Computed values

1. Zr2RePd [Fm-3m]: r2SCAN+rVV10 volume 17.9 Å³/atom
2. Ba3Ta6Si4O26 [P-62m]: r2SCAN volume 14.0 Å³/atom [lab value: volume = 13.98 Å³/atom (diffraction)]
3. SrKSb [P6_3/mmc]: r2SCAN+rVV10 volume 34.6 Å³/atom
4. GaSb–10% AlSb solid solution with 10^18.5 cm⁻³ Ge doping, grown at 525 °C (anion share 0.2): VASP (PBEsol with hybrid band edges) (remark: in holes, at the solubility limit) log10 of the doping limit per cm³ 19.95
5. Ce(NH2)N [P-1], (01-2) surface: r2SCAN+rVV10 ionization potential 3.84 eV
6. Pt4PbP [P4/nmm]: r2SCAN formation energy -0.30 eV/atom
7. ZnO2H2 [Cmc2_1]: r2SCAN+rVV10 volume 8.1 Å³/atom [lab value: ZnO2H2 (P212121): volume = 10.66 Å³/atom (120 K, diffraction)]
8. CoSi2-contacted silicon with a type-B interface and 1/3 Sb occupancy of plane 2 at a doping level of 3×10²⁰/cm³: our DFT code (LDA) electron barrier 0.0336 eV, work of separation 3.01 J/m², Fermi level's depth in the slab's own bands 0.00 eV, log10 of the n-type contact resistivity -9.38 Ω cm²
9. Au4V [I4/m]: r2SCAN volume 17.0 Å³/atom
10. Th2LiTe3 [R3m]: r2SCAN+rVV10 magnetic moment 0.00 μB/atom
11. Nb3Zr4C3N5 [Cm]: r2SCAN magnetic moment 0.00 μB/atom
12. CClI(CH3)(CN) model: r2SCAN-D4 lattice energy 61.6 kJ/mol, molar volume 90.3 cm³/mol
13. Na2SiTeO6 [R3]: r2SCAN density 4.35 g/cm³, cohesive energy 4.59 eV/atom
14. BaRh [P63/mmc]: r2SCAN volume 30.0 Å³/atom
15. HfO2: the (−111) surface of monoclinic HfO2 with 3 F, 1 O and 2 H added, structure 5a9b9e: r2SCAN energy from the start -4.18 eV
16. PtCs2I4 [P4/mmm]: r2SCAN+rVV10 density 4.71 g/cm³, energy above competing phases 72 meV/atom, cohesive energy 2.99 eV/atom
17. Pd3Hf2Mg3 [P4mm]: r2SCAN formation energy -0.58 eV/atom
18. SnIn2Ni2Mg [R3m]: r2SCAN magnetic moment 0.00 μB/atom
19. MgYI5 [P2/m], point defect Te_I: the study of a defect (r2SCAN+rVV10, against HSE06's band edges, with one trapped carrier's self-interaction removed) defect's formation energy in mid-gap, under the growth that favours it -0.27 eV
20. IrNaS2 [R-3m]: r2SCAN magnetic moment 0.00 μB/atom
21. BN [Fmm2]: r2SCAN+D4 volume 9.0 Å³/atom [lab value: BN (F-43m): volume = 5.91 Å³/atom (diffraction)]
22. Mg2Cu3Zn [R-3m]: r2SCAN calculated band gap 0.00 eV
23. wurtzite AlN [P6_3mc], (10-10) slab: r2SCAN+rVV10 ionization potential 5.83 eV [lab value: AlN (P63mc): ionisation energy = 9.5 eV (air-exposed epitaxial film, unchanged after sputter and anneal, synchrotron ARUPS)]
24. strained AlIn3Sb4 with ε = +0.8%: PBEsol energy above the binaries 4.7 meV per atom
25. Si: silicon with 1 Ge and 1 P added, and 3 Si removed, in charge state −2, structure 12103d: our DFT code (PBEsol) energy from the start -0.52 eV
26. ZrCl2 [R-3m]: HSE06+D3 magnetic moment 0.00 μB/atom
27. Zr3N4 [C2/m], point defect He_i: r2SCAN binding energy of one added He atom -0.64 eV, volume that one added He atom takes up 1.9 Å³, change of the cell's net moment with one He atom added 0.00 μB
28. ThRhSn [P-62m]: r2SCAN density 11.11 g/cm³, energy above competing phases -112 meV/atom, cohesive energy 5.83 eV/atom, states at Fermi level 0.22 per eV per atom
29. Hg2Mg [I4/mmm]: PBE volume 22.8 Å³/atom [lab value: volume = 21.60 Å³/atom (diffraction)]
30. tetragonal YOF: TASK calculated excess of the least direct gap over the band gap in TASK 0.17 eV
31. Cu4Pd [P4_2/m], (100) slab: PBE surface energy 1.59 J/m2
32. NaTaF6 [R-3]: r2SCAN magnetic moment 0.00 μB/atom